DFT results

Crystal  Symmetry  System  lab value  Method  Remark  Result
CuAgCd2Ga2Se6  P1  -  -  DFT (LDA)  -  ΔH_f -0.45 eV atom⁻¹
Hg4Mg3Se2Te5  R3m  -  -  PBE0+SOC  -  theoretical band gap 0.61 eV
Tl4As3Bi  P-43m  -  -  GAM  -  volume 37.6 Å³/atom
thenardite-type cadmium orthosilicate  -  -  -  r2SCAN+D3(BJ)-ATM  -  ΔH_f -2.09 eV atom⁻¹
SrLi2SiTe4  I222  -  -  DFT-PBEsol  -  ΔH_f -0.84 eV atom⁻¹
In2Ga5P3As4  R3m  -  -  DFT-r2SCAN  -  theoretical lowest direct bandgap 0.619 eV
CuAgZnSnSe4  I-4  -  -  PET-OMat-S (machine-learned potential)  -  ΔH_f -0.37 eV atom⁻¹
Ti3Fe2Zn  P4/mmm  at 2.5 GPa  -  DFT-r2SCAN  -  density of states N(E) averaged over approximately E_F ± 0.2 eV 0.343 states/eV per atom
Ti4NiAg  P4/mmm  -  -  DFT-PBEsol  -  ΔH_f -0.20 eV atom⁻¹
Pd3In  Pm-3m  (111) biaxial strain, ε = -1.5%  -  DFT-HSE06  -  theoretical band gap 0.00 eV
TiNbP2  R3m  -  -  DFT-HSE06  -  density of states N(E) averaged over approximately E_F ± 0.2 eV 0.492 states/eV per atom; mean magnitude of the group velocity on the Fermi surface 4.476 10⁵ m/s
ZrNi2Cu3  Cmmm  -  -  DFT-HSE06  -  volume 13.3 Å³/atom
Ca2ZnO3  Immm  on the lattice of Sr2ZnO3  -  BEEF-vdW  without LO-TO splitting  highest Γ-point phonon frequency 494 1/cm
Ba2SeTe  P4/mmm  -  -  WC  doubtful: it includes the strain energy of another functional's geometry  ΔH_f -1.89 eV atom⁻¹
Ba2CrNbSO5  I4mm  -  -  DFT (LDA)  not the ground state  magnetic moment per atom 0.30 μ_B/atom
AlPSe4  I-4  -  -  TASK  doubtful  hole eff. mass (directional harmonic avg.) 0.914 m₀
WAg2Cu  I4/mmm  lattice fixed to that of WRh2Cu  -  DFT-HSE06  -  theoretical band gap 0.00 eV
Hf2ZnGa  P4/mmm  -  -  DFT-r2SCAN  -  avg. NN distance r_NN 2.897 Å; lattice parameter a 3.009 Å; unit-cell edge length c 7.883 Å; average nearest-neighbor distance at the 12-coordinate Ga site 2.940 Å
hexagonal MnCoGe  P63/mmc  (10-10) biaxial strain, ε = +2.4%  unstrained MnCoGe (P63/mmc): a = 4.067, c = 5.284 Å (neutron diffraction)  DFT-r2SCAN  -  unit-cell edge length c 5.452 Å; density 7.867 g/cm^3; avg. NN distance r_NN 2.444 Å; smallest first-neighbour distance of germanium 2.331 Å; largest Ge–ligand distance in the first coordination shell 2.751 Å; ε_⊥ (normal to the (10-10) plane) -1.622 %
LiBaAs  P63/mmc  -  -  revTPSS  -  ΔH_f -1.07 eV atom⁻¹
TaNb3Ni2  Fmm2  -  -  SevenNet-l3i5 (machine-learned potential)  -  bulk elastic modulus 206 GPa
MgY3O  Pm-3m  -  -  DFT (LDA)  -  softest optical mode frequency at q = 0 (negative if unstable) 130.6 1/cm
SrAl  Pm-3m  -  -  TM  -  theoretical band gap 0.00 eV
cubic boron arsenide  -  (110) biaxial strain, ε = +2%  -  DFT-PBEsol  -  strain energy per atom 11.63 meV/atom; average of the two in-plane principal stresses (tension taken as positive) 6.663 GPa